## BAs (F-43m, cubic), on the lattice of BP
GGA-PBEsol results
static dielectric constant: 10

## ZrC (Fm-3m, cubic), on the lattice of ZrN
GGA-PBEsol results
bulk modulus: 320 GPa
measured: unstrained ZrC (cubic, Fm-3m): bulk modulus 223 GPa (polycrystal, 293 K)

## zinc-blende GaN (F-43m, cubic), -1.2% biaxial strain in the (001) plane
GGA-PBEsol results
density: 6.188 g/cm³
mean distance to the nearest neighbour: 1.940 Å
shortest distance from Ga to its first shell of neighbours: 1.940 Å
longest distance from Ga to its first shell of neighbours: 1.940 Å
strain normal to the (001) plane: 1.278 %
measured: unstrained GaN (zincblende, F-43m): density 6.095 g/cm³

## GaAlPAs (P3m1, trigonal), +1% biaxial strain in the (0001) plane
HSE06@PBE results
calculated smallest direct gap: 1.809 eV

## Ga3Al4PAs6 (Cm, monoclinic), +1% biaxial strain in the (100) plane
HSE06@PBE results
calculated band gap: 1.7 eV

## Co2PtNiSi4 (Pm, monoclinic), -1.5% biaxial strain in the (001) plane, other dimensions held
GGA-PBEsol results
mean distance to the nearest neighbour: 2.262 Å
shortest distance from Pt to its first shell of neighbours: 2.358 Å
longest distance from Pt to its first shell of neighbours: 2.788 Å

## Al2PSb (R3m, rhombohedral), at 2 GPa
GGA-PBEsol results
calculated smallest direct gap: 0.431 eV

## Ga2AlN3 (P3m1)
RPBE results
calculated smallest direct gap: 2.271 eV
measured: Ga2AlN3 (alloy, P63mc): band gap 4.09 eV (film, photoluminescence peak)

## ZrMnAuIn (P4mm, tetragonal), +1% biaxial strain in the (110) plane
GGA-PBE results
strain normal to the (110) plane: -0.714 %

## GaIn2BP4 (Pm, monoclinic)
r²SCAN results
hole mass (harmonic mean over directions): 0.248 m_e

## Hf2ZrNbO8 (Pmm2), -2.4% biaxial strain in the (010) plane
DFT-LDA results
remark: doubtful
density of states within about 0.4 eV of the Fermi level: 0.245 states/eV per atom

## RuIn3 (P42/mnm, tetragonal), +3% uniaxial strain along [110], other dimensions held
GGA-PBE results
mean distance to the nearest neighbour: 2.723 Å
shortest distance from Ru to its first shell of neighbours: 2.689 Å
longest distance from Ru to its first shell of neighbours: 3.213 Å

## Na2Cd2CTe (Pmm2, orthorhombic)
DFT-LDA results
calculated band gap: 0.0 eV

## PtO2, two-dimensional crystal, +1.6% biaxial strain in its plane
GGA-PBEsol results
calculated smallest direct gap: 2.171 eV

## AlMoPt2 (Pmm2, orthorhombic)
MACE-MPA-0 (machine-learned potential) results
lowest optical phonon at the zone centre (negative if imaginary): 56.38 cm⁻¹

## NaNbO3 (Pna21, orthorhombic)
DFT-LDA results
volume: 11 Å³/atom
measured: NaNbO3 (Pbcm): volume 11.88 Å³/atom (diffraction)